{"compound": "intermetallic Fe2PdNi", "space_group": "P3m1", "system": "at 5 GPa", "method": "EAM (force field)", "average volume per atom [Å³/atom]": 12.1}
{"compound": "Sn", "space_group": "Pm-3m", "method": "LDA", "average volume per atom [Å³/atom]": 27.0, "observed": "Sn (I41/amd): volume = 27.05 Å³/atom (diffraction)"}
{"compound": "Ta2SiGe", "space_group": "Pmm2", "system": "+1.5% [010] uniaxial strain", "method": "PET-OMAD-S (machine-learned potential)", "average volume per atom [Å³/atom]": 16.0}
{"compound": "InGa3Se4", "space_group": "P3m1", "method": "PET-MAD-S 1.6+D3(BJ) (machine-learned potential)", "average volume per atom [Å³/atom]": 25.5}
{"compound": "In3AlP4", "space_group": "Cm", "method": "PBEsol", "average volume per atom [Å³/atom]": 24.0}
{"compound": "WC-type NbN", "space_group": "P-6m2", "method": "LAK", "average volume per atom [Å³/atom]": 11.1, "observed": "volume = 10.44 Å³/atom (diffraction)"}
{"compound": "lanthanum iron silicide LaFe2Si2", "space_group": "I4/mmm", "method": "RPBE", "average volume per atom [Å³/atom]": 16.6}
{"compound": "Sc3Ga2AlN6", "space_group": "Cm", "method": "r2SCAN", "average volume per atom [Å³/atom]": 12.3}